Simulation summary

crystal & symmetry & case & functional & remark & result & experiment \\
\hline
ordered Sn$_{0.25}$Ge$_{0.375}$Si$_{0.375}$ & P3m1, No. 156 & at 8 GPa & LDA & - & volume 21 Å³ per atom & - \\
ordered In$_{0.5}$Ga$_{1.5}$O$_{3}$ & Cm, No. 8 & +2% biaxial strain in the (010) plane & PBEsol & - & lattice constant a 12.85 Å; lattice constant b 3.103 Å; lattice constant c 6.060 Å; density 5.922 g/cm³; mean distance to the nearest neighbour 1.901 Å; shortest distance from In to its first shell of neighbours 2.116 Å & - \\
Al$_{3}$P$_{2}$As & Cm, No. 8 & - & PBEsol & - & hole mass (harmonic mean over directions) 0.305 m_e; shear modulus (Hill average) 43.57 GPa; Young's modulus (Hill average) 111.0 GPa; highest zone-centre vibration of the computed cell 431.0 cm⁻¹; energy relative to the Imm2 order 1.684 meV/atom & - \\
CdMgC2S6 & R-3 & -0.5% biaxial strain in the (0001) plane & PBE & - & mean electron effective mass 0.50 electron masses & - \\
EuPt3 & Fm-3m & - & PET-OMat-S (machine-learned potential) & - & volume 19 Å³ per atom & - \\
rutile TiO2 & P42/mnm & -0.75% biaxial strain in the (001) plane & PBEsol & - & energy relative to the unstrained cell 1.602 meV/atom; mean in-plane stress, positive in tension -2.843 GPa & - \\
tantalum oxide Ta$_{2}$O$_{5}$ & P-1, No. 2 & - & AM05 & - & volume 14 Å³ per atom & Ta2O5 (Pmmm): volume 12.73 Å³/atom (diffraction) \\
ordered MgS$_{0.5}$Se$_{0.5}$ & P3m1, No. 156 & at 4 GPa & PBE & - & volume 23 Å³ per atom & - \\
zinc gallium sulfide ZnGa$_{2}$S$_{4}$ & - & freestanding sheet & PBEsol & - & ionization potential 5.2 eV & - \\
cubic SrTiO3 & Pm-3m & - & r2SCAN & - & mean electron effective mass 0.60 electron masses & electron mass 1.5 mₑ (a cyclotron mass, at a low temperature, by quantum oscillations, on electron-doped single crystals) \\
Al$_{3}$B$_{5}$N$_{8}$ & Pmm2, No. 25 & - & LDA & - & calculated band gap 3.5 eV & - \\
SbScS$_{2}$Te & Imm2, No. 44 & - & PBE & - & hole mass (harmonic mean over directions) 0.759 m_e & - \\
NiZnSb & F-43m & +1% uniaxial strain along [111] & LDA & - & density of states within about 0.2 eV of the Fermi level 0.374 states/eV per atom; mean Fermi velocity 8.407 10⁵ m/s & - \\
gold bismuth hydride AuBiH$_{4}$ & Cmmm, No. 65 & at 3 GPa & rev-vdW-DF2 & - & volume 12 Å³ per atom & - \\
GeBr$_{4}$ & P-43m, No. 215 & +4.5% biaxial strain in the (001) plane, other dimensions held & r2SCAN+D3(BJ) & doubtful & hole mass (harmonic mean over directions) 2.567 m_e & - \\
B$_{2}$AsSb & P3m1, No. 156 & -2.4% biaxial strain in the (0001) plane, other dimensions held & PBE & without LO-TO splitting & highest zone-center phonon frequency 679 cm⁻¹ & - \\
HfWNi2 & Pmmm & - & PBE & - & density of states within about 0.2 eV of the Fermi level 1.040 states/eV per atom; mean Fermi velocity 3.467 10⁵ m/s & - \\
SbFeO$_{3}$ & R3c, No. 161 & spins ferromagnetic & LDA & doubtful & density of states within about 0.2 eV of the Fermi level 0.788 states/eV per atom & - \\
In$_{2}$CO & P4/mmm, No. 123 & +2% biaxial strain in the (001) plane & PBE+D4 & - & calculated band gap 0.0 eV & - \\
ordered GeS$_{0.5}$Se$_{0.5}$ & Cc, No. 9 & - & WC & - & hole mass (harmonic mean over directions) 0.413 m_e & - \\
TiF$_{2}$Cl$_{2}$ & Cmmm, No. 65 & +1% biaxial strain in the (010) plane & r2SCAN & doubtful & mean electron effective mass 1.55 electron masses & - \\
tetragonal TiPbO$_{3}$ & P4mm, No. 99 & +1.6% uniaxial strain along [001] & r2SCAN & doubtful: it relaxed to a cell whose proportions differ from the given one's by over 8% & volume 13 Å³ per atom & unstrained TiPbO3 (P4mm): volume 12.67 Å³/atom (158 K, diffraction) \\
vacancy-ordered double perovskite PbCs$_{2}$Cl$_{6}$ & Fm-3m, No. 225 & at 6 GPa & PBE & doubtful & static dielectric constant 6 & - \\
hafnium tin oxide HfSnO$_{4}$ & P-4m2, No. 115 & - & MACE-MPA-0 (machine-learned potential) & - & volume 12 Å³ per atom & - \\
ZrPbO$_{2}$Se & P4mm, No. 99 & +1% biaxial strain in the (100) plane & PBE0@PBE & - & calculated smallest direct gap 3.887 eV & - \\
wurtzite InP & P63mc & - & PBE0@PBE & - & calculated smallest direct gap 2.262 eV & InP (P63mc): band gap 1.42 eV (nanostructure, 300 K, photoluminescence) \\
ordered Mg$_{0.75}$Zn$_{0.25}$O & Cmmm, No. 65 & -0.8% uniaxial strain along [010] & PBE+D3(BJ) & - & calculated band gap 3.2 eV & - \\
ZnCdSi$_{2}$O$_{6}$ & R3, No. 146 & - & r2SCAN & - & density 5.587 g/cm³; mean distance to the nearest neighbour 1.837 Å; lattice constant a 4.831 Å; lattice constant c 14.56 Å; mean distance from the Si site to its 6 nearest neighbours 1.801 Å & - \\
TaLi$_{2}$SbO$_{6}$ & R-3, No. 148 & - & MACE-MPA-0 (machine-learned potential) & without LO-TO splitting & highest zone-center phonon frequency 813 cm⁻¹ & - \\
tetragonal GdC$_{2}$ & - & - & MACE-MPA-0 (machine-learned potential) & not the ground state & volume 15 Å³ per atom & - \\
GeC2O6 & C222 & - & PW91 & - & volume 11 Å³ per atom & - \\
HgZn5S3Se3 & P3m1 & - & PBE & - & density 5.198 g/cm³; mean distance to the nearest neighbour 2.422 Å; lattice constant a 4.010 Å; lattice constant c 19.75 Å; mean distance from the Hg site to its 4 nearest neighbours 2.557 Å & - \\